{"formula": "Cs2TeI6", "sg": "Fm-3m", "xc": "r²SCAN+rVV10", "net magnetic moment μ [μ_B/atom]": 0.00}
{"formula": "Pt₃Ga₂Ge₅", "sg": "I4/mmm, tetragonal", "xc": "r2SCAN meta-GGA", "ρ [g cm⁻³]": 10.36, "decomposition energy ΔEd (compound minus competing phases) [meV/atom]": 146, "cohesive energy Ec [eV/atom]": 4.46, "Fermi-level density of states [per eV per atom]": 0.33}
{"formula": "Sr₃La₄O₉", "sg": "P3̄m1, trigonal", "xc": "r2SCAN meta-GGA", "ρ [g cm⁻³]": 5.89, "decomposition energy ΔEd (compound minus competing phases) [meV/atom]": 26, "cohesive energy Ec [eV/atom]": 6.30}
{"formula": "Mg₂Pt₂BiSb", "sg": "R3m, rhombohedral", "xc": "r2SCAN meta-GGA", "net magnetic moment μ [μ_B/atom]": 0.00}
{"formula": "Cs2S", "sg": "Pnma", "xc": "r²SCAN+rVV10", "net magnetic moment μ [μ_B/atom]": 0.00}
{"formula": "Si: silicon with 4 Si added, in charge state +2, structure 4d1df1", "xc": "PBEsol", "E − E_initial [eV]": 0.42}
{"formula": "LaIr₃B₂", "sg": "P6/mmm, hexagonal", "xc": "r2SCAN meta-GGA", "atomic volume [Å³ per atom]": 13.9, "measured": "volume = 13.82 Å³/atom (diffraction)"}
{"formula": "Pb₂AuBr₅", "sg": "P2₁/c, monoclinic", "xc": "r²SCAN+rVV10", "atomic volume [Å³ per atom]": 30.5}